Calculated properties

rVV10 gives hexagonal TiC (P63/mmc) an electronic DOS in a window of about ±0.2 eV centered on the Fermi energy of 0.127 states/eV per atom.
In experiments on CuInSe2 (I-42d), the volume is 24.26 Å³/atom (diffraction). GGA-PBEsol predicts that α-CuInSe2 has a volume of 24.1 A^3/atom.
PBEsol+D3 gives a neutral Ga vacancy (site 3 of 7) in InGa7As8 (P1) (32-atom cell) (remark: doubtful) a net μ_spin per cell of 0.300 μB and a highest spin moment of any atom of 0.088 μB.
r²SCAN gives a neutral hydrogen interstitial (H(i)) in rhombohedral SnSi11 (R3) (24-atom supercell) a calculated largest spacing between adjacent energy levels near the Fermi level of 0.341 eV and a calculated ε(lowest unoccupied) − ε(highest occupied) of 0.000 eV.